alpha-Cs3Sb2Cl9 (P321), point defect O(i) (q = 0), supercell of 28 atoms | HSE06@PBE | computed width of the largest electronic gap close to E_F: 2.885 eV | computed HOMO-LUMO gap: 2.885 eV; vs measured: undoped Cs3Sb2Cl9 (P321): optical gap = 2.86 eV (single crystal, 295 K, UV-vis absorption edge)
monoclinic Al2GaScO6 (Cm), point defect v(Al) (q = 0) (site 2 of 2), supercell of 30 atoms | r2SCAN | computed width of the largest electronic gap close to E_F: 3.454 eV | computed HOMO-LUMO gap: 0.253 eV
BiTeI, Si substituting for Bi in a sheet, under +0.75% of biaxial strain in its plane, 14.3% Si | HSE06 (remark: doubtful) | computed width of the largest electronic gap close to E_F: 0.919 eV
rutile GeO2 | PBEsol | computed width of the largest electronic gap close to E_F: 1.438 eV | computed HOMO-LUMO gap: 1.438 eV; vs measured: band gap = 4.68 eV (rutile)
MgCdZnS3 (P3m1), Te substituting for S (next to 3 Cd and 3 Zn), 1 in 12 | HSE06 (remark: doubtful: the step to a band edge, which was taken from another method's bands, may not hold here) | computed width of the largest electronic gap close to E_F: 0.927 eV | computed HOMO-LUMO gap: 0.927 eV
monoclinic Al6Se5S (Cm), point defect Se(i) (q = 0), supercell of 36 atoms | PBE0 | computed width of the largest electronic gap close to E_F: 2.803 eV | computed HOMO-LUMO gap: 2.803 eV
trigonal Zn3Cd3S5Se (P3m1) | HSE06@PBE | computed width of the largest electronic gap close to E_F: 1.558 eV | computed HOMO-LUMO gap: 1.558 eV
tetragonal TlInSe2 (I4/mcm) | HSE06@PBE | computed width of the largest electronic gap close to E_F: 0.904 eV | computed HOMO-LUMO gap: 0.904 eV; vs measured: band gap = 1.22 eV (single crystal, 300 K, indirect)
monoclinic RuMoSr2Ba2O8 (C2) | HSE06@PBE (remark: doubtful: the step to a band edge, which was taken from another method's bands, may not hold here) | computed width of the largest electronic gap close to E_F: 1.240 eV | computed HOMO-LUMO gap: 1.240 eV
trigonal Zn5MgS4Te2 (P3m1) | HSE06+D3(BJ) | computed width of the largest electronic gap close to E_F: 1.191 eV | computed HOMO-LUMO gap: 1.191 eV
orthorhombic Ti3SrBa2O9 (Amm2) | PBEsol | computed width of the largest electronic gap close to E_F: 2.012 eV | computed HOMO-LUMO gap: 2.012 eV
TiSi5C6 (P3m1), N substituting for C (site 6 of 6), 16.7% N | PBE0 (remark: doubtful: the moment doesn't fit the electron count, so bands are partly filled on this k-mesh) | computed width of the largest electronic gap close to E_F: 0.453 eV | computed HOMO-LUMO gap: 0.000 eV | net spin magnetic moment per cell: 0.611 μ_B | max. atomic spin moment m_s: 0.388 μ_B
orthorhombic CrInO2Cl2 (Pmm2), point defect Zn(Cr), 1-in-4 replacement | rev-vdW-DF2 | computed width of the largest electronic gap close to E_F: 1.067 eV | computed HOMO-LUMO gap: 0.000 eV
orthorhombic SnHfO4 (Cmmm), point defect v(Sn) (q = 0), +3% biaxial strain in the (001) plane ({001} in the parent tetragonal cell), 24-atom supercell | PBE | computed width of the largest electronic gap close to E_F: 2.290 eV | computed HOMO-LUMO gap: 0.000 eV
YNbO4 (P21) | PBEsol | computed width of the largest electronic gap close to E_F: 2.592 eV | computed HOMO-LUMO gap: 2.592 eV; vs measured: YNbO4 (C2/c): band gap = 4.1 eV (powder, absorption edge and luminescence excitation)
In2SeS (R3m), Te substituting for Se, 1 in 7 | HSE06@PBE | computed width of the largest electronic gap close to E_F: 1.070 eV | computed HOMO-LUMO gap: 1.070 eV
tetragonal AlBAs2 (P-4m2) | r2SCAN+rVV10 | computed width of the largest electronic gap close to E_F: 0.937 eV | computed HOMO-LUMO gap: 0.937 eV
orthorhombic ordered Hf0.5Ti0.5O2 (Pmc21), point defect Ti(Hf) (q = 0), supercell of 24 atoms | PBE | computed width of the largest electronic gap close to E_F: 2.590 eV | computed HOMO-LUMO gap: 2.590 eV; vs measured: Hf0.5Ti0.5O2 (orthorhombic, Pbcn): optical gap = 3.42 eV (film, annealed, indirect allowed transition, XPS Hf:Ti 0.38:0.62, optical absorption)
hexagonal NbNaS2 (P63/mmc) | SCAN | computed width of the largest electronic gap close to E_F: 0.830 eV | computed HOMO-LUMO gap: 0.830 eV
orthorhombic ordered Ge0.25Si0.75O2 (Cmmm), point defect F(O) (site 3 of 3), 1-in-32 replacement | PBE | computed width of the largest electronic gap close to E_F: 3.250 eV | computed HOMO-LUMO gap: 0.000 eV
orthorhombic GeSi2N4 (Imma) | HSE06 | computed width of the largest electronic gap close to E_F: 3.248 eV | computed HOMO-LUMO gap: 3.248 eV
monoclinic ordered In0.6Al0.4P0.4As0.6 (Cm), point defect v(Al) (q = 0) (site 2 of 2), supercell of 30 atoms | PBEsol (remark: doubtful: the moment doesn't fit the electron count, so bands are partly filled on this k-mesh) | computed width of the largest electronic gap close to E_F: 0.381 eV | computed HOMO-LUMO gap: 0.000 eV
marcasite-type RuP2 (Pnnm) | HSE06 | computed width of the largest electronic gap close to E_F: 1.088 eV | computed HOMO-LUMO gap: 1.088 eV; vs measured: band gap = 1.0 eV (powder, 300 K, handbook value)
tetragonal LiLaOS (P4/nmm), point defect Hf(La), dopant: Hf, 12.5% | PBE | computed width of the largest electronic gap close to E_F: 2.290 eV | computed HOMO-LUMO gap: 0.284 eV